Simulation summary

Within PBEsol, HfNbCr2Mo4 [P4/mmm, tetragonal] is found to have a lowest optical phonon frequency at Γ (imaginary shown as negative) of 118.5 cm-1. Fe2CoNi [P4/mmm, tetragonal] was studied in PBEsol, where its lowest optical phonon frequency at Γ (imaginary shown as negative) equals 190.6 cm-1. W2Mo [P-3m1, trigonal] was studied in PBE, where its lowest optical phonon frequency at Γ (imaginary shown as negative) equals 158.0 cm-1. In the lab, YAlO3 (Pnma) shows a size of the birefringence of 0.017 (single crystal, at 589 nm). In the lab, YAlO3 (orthorhombic distorted perovskite (Pbnm), Pnma) shows an electronic permittivity of 3.677 (single crystal, along a, 300 K, spectroscopic ellipsometry). In the lab, YAlO3 (perovskite) shows a refractive index of 1.94 (emission peak 347 nm). yttrium orthoaluminate [R-3c, rhombohedral] was studied in PBEsol, where its lowest optical phonon frequency at Γ (imaginary shown as negative) equals 12.66 cm-1, its average ε_∞ equals 4.278, its n_avg (long-wavelength limit, mean over directions) equals 2.068 and its birefringence (n_e − n_o) equals -0.046. Within PBEsol, AgIn [C2/m, monoclinic] is found to have a lowest optical phonon frequency at Γ (imaginary shown as negative) of 68.08 cm-1. Within MEAM (force field), MnCoNi6 [P4/mmm, tetragonal] is found to have a lowest optical phonon frequency at Γ (imaginary shown as negative) of 153.4 cm-1. silver nitrite [Imm2, orthorhombic] was studied in PET-MAD-S 1.6+D3(BJ) (machine-learned potential), where its lowest optical phonon frequency at Γ (imaginary shown as negative) equals 57.56 cm-1. Within MACE-MPA-0 (machine-learned potential), TaNbSe5 [Pm] is found to have a lowest optical phonon frequency at Γ (imaginary shown as negative) of -35.44 cm-1.